Simulation summary

crystal; space group; case; theory; remark; result; measured
orthorhombic SnGe2Si5; #38; substitutional Ga impurity at the Sn site, 1 in every 4 substituted; r2SCAN; -; "lattice constant a 3.933 Å; length of lattice vector b 7.955 Å; unit-cell parameter c 11.27 Å; ⟨d⟩ from the doped site to its 4 NNs 2.398 Å; relative change in volume per atom -1.559 %"; -
rhombohedral AgAl7; #166; -; r2SCAN; -; calculated E_gap 0.00 eV; -
hexagonal InSn; #187; substitutional Pb impurity at the In site, 1 in every 18 substituted; PBEsol; doubtful; N(E) within ~0.4 eV of E_F 0.493 states/eV per atom; -
orthorhombic MgVO3; #63; substitutional W impurity at the vanadium site, 1 in every 8 substituted; BEEF-vdW; -; "total spin magnetic moment of the cell 7 Bohr magnetons; maximum local spin moment 1.001 Bohr magnetons"; -
cubic Ta6AlGe; #200; neutral C interstitial, pure-element reservoirs, 32-atom supercell; HSE06; doubtful: it includes the strain energy of another functional's geometry; formation energy 0.83 eV; -
(10-10)-oriented trigonal LaScPt2Ge2 surface; #164; 7.6-Å-thick slab; vdW-DF-C09; -; N(E) within ~0.2 eV of E_F 0.694 states/eV per atom; -
monoclinic Co2In2SnBi; #8; -; LDA; -; N(E) within ~0.4 eV of E_F 0.797 states/eV per atom; -
orthorhombic PdCuAg6; #69; -; LDA; doubtful; N(E) within ~0.4 eV of E_F 0.321 states/eV per atom; -
B20 RuGe; -; substitutional Co impurity at the Ru site, 1 in every 16 substituted; HSE06; -; "calculated widest DOS gap near the Fermi level E_F 0.363 eV; calculated energy gap between occupied and unoccupied states 0.000 eV; total spin magnetic moment of the cell 1 Bohr magnetons; maximum local spin moment 1.647 Bohr magnetons"; undoped RuGe (B20 cubic, P213): band gap 0.15 eV (ceramic, electrical resistivity)
(100)-oriented tetragonal Fr2SnI4 surface; #139; 9.2-Å-thick slab; HSE06; -; calculated smallest direct gap 1.794 eV; -
monoclinic Y2LuScO6; #14; -; HSE06; -; minimum interatomic distance 2.081 Å; -
wolframite-type ZnMoO4; -; substitutional Se impurity at the O site (3-fold site), 1 in every 32 substituted; r2SCAN; -; "lattice constant a 4.762 Å; length of lattice vector b 5.838 Å; unit-cell parameter c 4.903 Å; ⟨d⟩ from the doped site to its 3 NNs 2.433 Å; relative change in volume per atom 4.116 %"; -